r2SCAN gives Ne (space group Fm-3m) a calculated lowest direct band-gap energy E<sub>dir</sub> of 13.12 eV. Experiment gives Ne (Fm-3m) a band gap of 21.58 eV (at an unstated temperature, by optical transmission, on a film).
SevenNet-0 (machine-learned potential) predicts that MoAu8 (space group I4/mmm) has a B<sub>0</sub> of 141 GPa.
HSE06 predicts that Nb<sub>2</sub>Ir<sub>2</sub>GaBi (space group #122) has a calculated energy gap of 1.10 eV.
PET-OMat-S (machine-learned potential) gives Ga<sub>2</sub>NSb (space group #156) (under an applied pressure of 10 GPa) a volume per atom of 16.9 Å3/atom.
MACE-MPA-0 (machine-learned potential) gives IrCo<sub>2</sub> (space group #227) an E<sub>f</sub> of 0.12 eV per atom.
PBEsol predicts that Pb<sub>4</sub>GeSe<sub>3</sub>Te<sub>2</sub> (space group #166) has a volume per atom of 28.8 Å3/atom.
BEEF-vdW predicts that Co<sub>2</sub>NiCu<sub>4</sub> (space group #1) has a net magnetic moment μ of 0.51 μB per atom.
WC gives Ba<sub>4</sub>Ga<sub>3</sub>Pb (space group #25) a DOS within ~0.2 eV of E<sub>F</sub> of 0.984 states/eV per atom.